Calculated properties

In2Hg [I4/mmm]; GGA-PBEsol; cell volume per atom: 25 Å³ per atom
Si2COS [Cc], (010)-oriented surface, t_film = 9.3 Å; GGA-PBE; ionization potential (IP): 6.0 eV
β-TaNO [P21/c], Mo substituting for Ta, 1 in 8; GGA-PBE; energy of substitution: 3.3 eV
VTiO3 [R-3], Hf_V center, on 1 of 8 sublattice sites; GGA-PBEsol; net μ_spin per cell: 1.008 μ_B; largest local magnetic moment (spin contribution): 1.528 μ_B
Na2TaO3 [C2/m], Pb substituting for Na (site 2 of 3), 1 in 12; GGA-PBEsol; net μ_spin per cell: 1 μ_B; largest local magnetic moment (spin contribution): 0.063 μ_B
Cd4Se3S [P-43m], As_S center, on 1 of 4 sublattice sites; GGA-PBE; energy of substitution: 2.0 eV
AlGa2In2P5 [Cm], (010)-oriented surface, t_film = 7.9 Å; B3LYP; ionization potential (IP): 6.0 eV
RuO2 [P42/mnm]; GGA-PBE; density of states within about 0.4 eV of the Fermi energy: 0.648 states/eV per atom
TaTiSi4 [F222], (110)-oriented surface, t_film = 8.3 Å; PET-OMAD-S (machine-learned potential); γ_surf: 2.6 J/m²
TiAl [Amm2]; GGA-PBE; calculated density: 3.787 g/cm³; ⟨dNN⟩: 2.740 Å; unit-cell parameter a: 4.489 Å; lattice parameter b: 8.291 Å; lattice parameter c: 5.290 Å; mean Ti–neighbor distance (12 nearest neighbors): 2.867 Å; vs experiment: TiAl (P4/mmm): density = 3.91 g/cm³
rutile TiO2 [P42/mnm], (110) surface, 9.9 Å film; RPBE; γ_surf: 0.6 J/m²; vs experiment: TiO2 (rutile, P42/mnm): mean surface energy = 2.2 J/m² (surface enthalpy)
tetragonal zircon BiVO4 [I41/amd], (110) surface, 5.2 Å film; HSE; calculated minimum vertical band gap: 4.751 eV
NiAs-type barium oxide [P63/mmc], V_O (q = 0) center, in the barium-rich limit, using a cell of 36 atoms; r²SCAN+D3(BJ)-ATM; E_f: 0.6 eV
monoclinic ZrO2 [P21/c], (001) surface, 10.4 Å film; RPBE (remark: doubtful: it includes the strain energy of another functional's geometry); γ_surf: 1.0 J/m²; vs experiment: ZrO2 (monoclinic, P21/c): mean surface energy = 2.9 J/m² (surface enthalpy, hydrated surface, averaged over facets, calorimetry on nanoparticles)
Ga2In6Se6TeS, isolated sheet; optB86b-vdW (remark: doubtful: it includes the strain energy of another functional's geometry); formation enthalpy: -0.4 eV atom⁻¹
PbFCl-type zirconium oxysulfide, (100)-oriented surface, t_film = 7.2 Å; r²SCAN; conduction band minimum below the vacuum level: 3.9 eV
zinc-blende AlAs [F-43m]; CHGNet 0.3.0 (machine-learned potential); cell volume per atom: 24 Å³ per atom; vs experiment: volume = 22.67 Å³/atom (diffraction)
PbHgTe2 [R3m], sheet, 3 layers; optB86b-vdW; calculated minimum vertical band gap: 0.241 eV
TaSiC2, (11-20) thin film, roughly 10 angstroms thick, using the ordered phase's crystallographic axes; GGA-PBEsol; density of states within about 0.2 eV of the Fermi energy: 0.247 states/eV per atom
wurtzite aluminum nitride [P63mc], (11-20)-oriented surface, t_film = 4.7 Å; GGA-PBE; ⟨dNN⟩: 1.833 Å; slab thickness between the outermost nuclei: 3.126 Å; min. internuclear distance: 1.802 Å
CaF2-type cobalt disilicide; GGA-PBE; density of states within about 0.4 eV of the Fermi energy: 0.363 states/eV per atom
Sn2Ge5Si5 [P3m1], V_Ge (q = 0) center (site 5 of 5), 36-site supercell, all Δμ = 0 relative to the elemental phases; AM05 (remark: doubtful: it includes the strain energy of another functional's geometry); E_f: 3.2 eV
B2 LuAu [Pm-3m], (110) surface, 5.0 Å film; WC; calculated energy band gap: 0.0 eV; vs experiment: bulk LuAu (CsCl type, Pm-3m): band gap = 0 eV (a metal, no gap)
1T-titanium diselenide [P-3m1], isolated sheet, N = 5 layers; r²SCAN+rVV10; density of states within about 0.2 eV of the Fermi energy: 0.242 states/eV per atom
epsilon-ditungsten carbide, N_C center (site 1 of 2), on 1 of 9 sublattice sites; SCAN; density of states within about 0.4 eV of the Fermi energy: 0.555 states/eV per atom
β-yttrium pyrosilicate; GGA-PBE; unit-cell parameter a: 6.914 Å; lattice parameter b: 9.063 Å; lattice parameter c: 4.782 Å; calculated density: 3.920 g/cm³; ⟨dNN⟩: 1.756 Å; angle β between the conventional lattice vectors a and c: 102.0 °; vs experiment: a = 6.873, b = 8.97, c = 4.718 Å (298 K, on the paper's own axes), density = 4.02 g/cm³ (β, theoretical (X-ray) density)
LiGaO2 (lithium gallate) [P41212], (001)-oriented surface, t_film = 9.6 Å; GGA-PBEsol; ⟨dNN⟩: 1.834 Å; slab thickness between the outermost nuclei: 8.155 Å; min. internuclear distance: 1.741 Å
Ge2SbGaTe5 [P3m1], Mg_Ga center, on 1 of 4 sublattice sites; PET-OMat-S (machine-learned potential) (remark: doubtful: it includes the strain energy of another functional's geometry); energy of substitution: -1.1 eV
TaZrTe4 [P2/m]; LDA; density of states within about 0.4 eV of the Fermi energy: 0.515 states/eV per atom
Si2N2O (disilicon dinitride oxide) [Cmc21], V_Si (q = 0) center, 30-site supercell, all Δμ = 0 relative to the elemental phases; PBE+D3 (remark: doubtful: it includes the strain energy of another functional's geometry); E_f: 12.6 eV
HfSiC2 [Cm], Nb substituting for Hf (site 1 of 2), under -1.5% of biaxial strain in the (11-20) plane (on the ordered crystal's own axes), 1 in 8; GGA-PBE; net μ_spin per cell: 1 μ_B; largest local magnetic moment (spin contribution): 0.082 μ_B
InGa2B2P5 [I-4m2]; MACE-MPA-0 (machine-learned potential); formation enthalpy: -0.1 eV atom⁻¹